At the HSEsol+SOC level, a (11-20) film of Sc2SiS (about 7 Å thick ({110} on the underlying cubic axes), with Ga for the outermost Sc) shows a calculated band gap of 0.00 eV. At the HSE level, the KCO2H (100) surface (space group Cmcm, orthorhombic) (11.7 Å film) shows a calculated band gap of 6.28 eV. At the LDA level, CdSiO3 (space group R-3, rhombohedral) shows a calculated band gap of 2.35 eV. In experiments on CdSiO3 (P21/c), the band gap is 5.1 eV (powder, 10 K, synchrotron UV-VUV luminescence excitation edge). At the HISS level, the CdZnO2 (100) surface (space group Pna21, orthorhombic) (8.8 Å film) shows a calculated band gap of 2.62 eV. According to HSE, SnSiC4N8 (space group P-43m, cubic) has a calculated band gap of 5.27 eV. At the HISS level, the Pd2Te3 (10-11) surface (space group R-3c, rhombohedral) (5.8 Å film) shows a calculated band gap of 0.00 eV. At the r²SCAN level, IrPt7Ni2 (space group Cm, monoclinic) shows a calculated band gap of 0.00 eV. At the HISS level, the TiNi3Zn2 (10-10) surface (space group P-3m1, trigonal) (3.5 Å film) shows a calculated band gap of 0.00 eV. At the LDA level, HfNiP (space group P63/mmc, hexagonal) shows a calculated band gap of 0.00 eV. According to HSE, InSnSb (space group R3m, rhombohedral) has a calculated band gap of 0.00 eV. At the HISS level, a film with its surfaces parallel to the (100) planes of La2NBi (about 7 Å thick, with In for the outermost La) shows a calculated band gap of 0.00 eV. According to r²SCAN+D3(BJ), the (110) surface of TiVO4 (space group C2221) (4.6 Å film) has a calculated band gap of 0.65 eV.